Simulation summary

With r2SCAN, we obtain for cubic YRhTe in F4̄3m a bulk modulus B_0 of 106 GPa. With r2SCAN, we obtain for palladium cobaltate delafossite a bulk modulus B_0 of 229 GPa. Experimentally, it has a bulk modulus of 224 GPa (3-layer polytype, powder, high-pressure XRD to 10 GPa).